DFT results

| Crystal | Symmetry | System | Functional | Result | expt. |
|---|---|---|---|---|---|
| palladium diselenide | C2/c, monoclinic | - | DFT (r2SCAN) | lattice contribution to the thermal conductivity along a at 300 K (Boltzmann transport, r2SCAN functional) 8.52 W/(m K); phonon thermal conductivity along b at 300 K from r²SCAN Boltzmann transport calculations 4.92 W/(m K); r2SCAN BTE lattice thermal conductivity along c at 300 K 10.97 W/(m K); Λ at κ_cum/κ_L = 0.5 (r2SCAN phonon BTE, 300 K) 47.8 nm; average LTC at 300 K excluding isotope scattering, from r2SCAN Boltzmann transport calculations 8.61 W/(m K); fractional four-phonon contribution to the inverse lifetime of heat-carrying phonons at 300 K from Boltzmann transport theory at the r2SCAN level 8.0 % | PdSe2 (Pbca): thermal conductivity = 9.4 W/(m K) (nanostructure, 9.6 nm, in the basal plane, 295 K, suspended thermal bridge) |
| cubic aluminium nitride | F-43m, cubic | - | G0W0@r2SCAN, before the exciton | calculated fundamental gap from G0W0 without electron–hole interaction 5.35 eV | - |
| Pt3B2 | R-3c, rhombohedral | - | DFT (r2SCAN) | E_f -0.25 eV/atom | - |
| KCu3Se2 | P-3m1, trigonal | - | r2SCAN+rVV10 | net spin moment 0.00 μB per atom | - |
| BaCu2SnTe4 | P3121 | - | r2SCAN+rVV10 | shear modulus μ 19 GPa; Young's modulus 48 GPa | - |
| dinickel trioxide | R-3, rhombohedral | double counting: following, bands: r2scan, kelvin: 600, wavelength: 633 | r2SCAN+DMFT at 600 K with no U on the anions, paramagnetic, at long wavelengths | DMFT refractive index n in the long-wavelength limit 4.70 | - |
| ramsdellite titanium(IV) oxide (102) | - | - | DFT (r2SCAN) | surface energy 0.72 J m-2 | TiO2 (rutile, P42/mnm): mean surface energy = 2.2 J/m² (anhydrous surface) |
| GdWN3 | Pna2_1, orthorhombic | - | DFT (r2SCAN) | E_f -1.16 eV/atom | - |